First-principles data

NiFe (space group R3̄m, rhombohedral) by DFT-r2SCAN → total magnetic moment per atom 0.00 μB per atom; vs observed: Fe0.5Ni0.5 (alloy, Fm-3m): saturation moment per atom = 1.69 μB (experimental value quoted from Swartzendruber et al.)
Ni2OTe (space group P3m1), on the lattice of Mn2OTe by RPBE → total magnetic moment per atom 0.40 μB per atom
CoZn₃V₈O₁₆ (space group P1, triclinic) by PBE+U → total magnetic moment per atom 0.46 μB per atom
VNbO₄ (space group I4̄m2, tetragonal), -2.25% uniaxial strain along [001] by DFT-r2SCAN → total magnetic moment per atom 0.33 μB per atom
MnCoOS (space group Cm, monoclinic) by DFT-PBE → total magnetic moment per atom 0.00 μB per atom
ilmenite-type manganese metastannate, at 3 GPa by DFT-PBEsol → total magnetic moment per atom 0.00 μB per atom
MgFeO₃ (space group R3̄, rhombohedral) by DFT-PBEsol → total magnetic moment per atom 0.40 μB per atom
Co₂Cu₃Al₃ (space group P6̄m2, hexagonal) by DFT-PBEsol → total magnetic moment per atom 0.00 μB per atom
CrOBr (chromium oxybromide), atomically thin sheet, +3% biaxial strain in its plane by PBE+U → total magnetic moment per atom 1.00 μB per atom
Co3Pd3In2Bi2 (space group Pmm2), on the lattice of Co3Ag3In2Bi2 by DFT-PBEsol → total magnetic moment per atom 0.28 μB per atom
ScCrH₂ (space group Pmmm, orthorhombic) by DFT-PBE → total magnetic moment per atom 0.55 μB per atom
Mn3Al (space group I4/mmm) by DFT-PBEsol → total magnetic moment per atom 0.34 μB per atom
KBa3Ru2O9 (space group P63/mmc) by DFT-r2SCAN → total magnetic moment per atom 0.33 μB per atom
CaFe₄Sb₁₂ (space group Im3̄, cubic) by DFT-r2SCAN → total magnetic moment per atom 0.12 μB per atom
Ba₃CaMn₄O₁₂ (space group P3̄m1, trigonal) by PBEsol+U (remark: not the ground state) → total magnetic moment per atom 0.60 μB per atom
Ag₂PbTiO₄ (space group I4̄m2, tetragonal) by DFT-r2SCAN → total magnetic moment per atom 0.02 μB per atom